Computed values

[GGA-PBEsol] Ga₃PAs₂ (Imm2, #44), Se_P, 1 in 5: a-axis length = 3.995 Å, cell length b = 11.90 Å, lattice constant c = 5.614 Å, average bond length at the dopant site (4 nearest neighbors) = 2.546 Å, relative change in mean atomic volume = 2.212 %
[GGA-PBE] L12 FePd3 (Pm-3m), Mn substituting for Fe, 12.5% Mn: a-axis length = 3.891 Å, average bond length at the dopant site (12 nearest neighbors) = 2.769 Å, relative change in mean atomic volume = 0.205 %
[GGA-PBEsol] neodymium indium nitride Nd₃InN (Pm3̄m, #221): a-axis length = 4.883 Å, mass density = 8.011 g/cc, average nearest-neighbour interatomic distance = 2.643 Å, mean bond length at the Nd site for 2-fold coordination = 2.441 Å [measured: a = 4.949 Å (cubic)]
[r²SCAN] tantalum niobium carbide TaNbC₂ (R3̄m, #166): a-axis length = 3.164 Å, lattice constant c = 15.51 Å
[GGA-PBE] WO3 (P4/nmm): a-axis length = 5.343 Å, mass density = 6.718 g/cc, average nearest-neighbour interatomic distance = 1.830 Å, mean bond length at the W site for 5-fold coordination = 1.878 Å [measured: a = 5.25, c = 3.915 Å (tetragonal, above 700 °C); WO3 (P21/c): density = 7.16 g/cm³]
[GGA-PBEsol] niobium metal: a-axis length = 3.265 Å, mass density = 8.863 g/cc, average nearest-neighbour interatomic distance = 2.828 Å, minimum nearest-neighbour distance = 2.828 Å [measured: a = 3.295 Å (bcc (A2)), density = 8.57 g/cm³ (cubic, 298 K)]
[PBE+D3(BJ)] Ga4Te3Se (P3m1), Cd substituting for Ga (site 4 of 4), 1 in 16: a-axis length = 4.029 Å, lattice constant c = 16.30 Å, average bond length at the dopant site (4 nearest neighbors) = 2.710 Å, relative change in mean atomic volume = -0.172 %
[GGA-PBE] silver hydrogen fluoride (R3̄m, #166), S_F, 1 in 16: a-axis length = 3.823 Å, lattice constant c = 14.56 Å, mean separation between the doped site and its nearest neighbour (NN) = 1.746 Å, relative change in mean atomic volume = 2.456 %
[GGA-PBE] Si₂CGe (P3m1, #156): a-axis length = 3.463 Å, lattice constant c = 5.955 Å, mass density = 3.780 g/cc, average nearest-neighbour interatomic distance = 2.049 Å, minimum nearest-neighbour distance = 1.921 Å
[r²SCAN] elemental silicon, N_Si, 1 in 54: a-axis length = 5.401 Å, average bond length at the dopant site (4 nearest neighbors) = 2.046 Å, relative change in mean atomic volume = -2.200 %
[PBE+D3(BJ)] BiSbSe₃ (R3m, #160): a-axis length = 4.085 Å, lattice constant c = 28.23 Å, mass density = 6.932 g/cc, average nearest-neighbour interatomic distance = 2.865 Å, mean interlayer d-spacing = 9.410 Å
[GGA-PBEsol] rock-salt tin monotelluride, Sb_Te, 1 in 16: a-axis length = 6.268 Å, average bond length at the dopant site (6 nearest neighbors) = 3.061 Å, relative change in mean atomic volume = -1.151 %
[GGA-PBE] Ag5Pb2O6 (P-31m): a-axis length = 6.056 Å, lattice constant c = 6.502 Å [measured: a = 5.932, c = 6.41 Å (diffraction)]
[r²SCAN] Ge3SiO8 (C2/m): a-axis length = 8.696 Å, cell length b = 5.657 Å, lattice constant c = 4.362 Å
[GGA-PBEsol] Zn3SeTe2 (I-4m2): a-axis length = 4.199 Å, lattice constant c = 17.69 Å
[GGA-PBE] boron subphosphide (R3̄m, #166): a-axis length = 5.993 Å, lattice constant c = 11.85 Å, mass density = 2.590 g/cc, average nearest-neighbour interatomic distance = 1.769 Å, minimum nearest-neighbour distance = 1.740 Å [measured: a = 5.984, c = 11.85 Å (rhombohedral, hexagonal axes), density = 2.597 g/cm³ (boron carbide type, 300 K, X-ray)]